First-principles data

HSE06 predicts that Rb2FeF4 in I4/mmm has an average volume per atom of 17.7 Å3/atom.
r2SCAN+U gives ScV3O9 in C2/c an average volume per atom of 16.5 Å3/atom.
r2SCAN gives ScSnH in P-6m2 an average volume per atom of 16.3 Å3/atom.
r2SCAN+rVV10 gives Rb2Se3 in Cmc21 an average volume per atom of 33.0 Å3/atom. As measured, it has a volume of 34.02 Å³/atom (diffraction).